| Compound | Space group | Method | Atomic volume [A^3/atom] | measured |
|---|---|---|---|---|
| Bi12TiO20 | I23 | SCAN | 16.0 | volume = 16.09 Å³/atom (293 K, diffraction) |
| Tl4Ta2S11 | P-1 | OFR2 | 25.6 | volume = 25.74 Å³/atom (diffraction) |
| ZnWO4 (zinc tungstate) | P2/c | B3LYP | 11.4 | volume = 11.03 Å³/atom (diffraction) |
| CsCl-type ScAg | - | optB88-vdW | 19.9 | volume = 19.86 Å³/atom (diffraction) |
| Li2ZnGe | F-43m | r2SCAN+D4 | 14.0 | volume = 14.28 Å³/atom (diffraction) |
| CsCl-type YAu | - | PET-MAD (a learned potential that was trained on r2SCAN), at its own relaxed structure and not DFT's | 23.3 | volume = 22.54 Å³/atom (diffraction) |
| rhombohedral tetracesium lead hexabromide | - | HSE06 | 44.8 | volume = 42.74 Å³/atom (293 K, diffraction) |
| orthorhombic dimolybdenum carbide | - | PET-MAD (a learned potential that was trained on r2SCAN), at its own relaxed structure and not DFT's | 12.4 | - |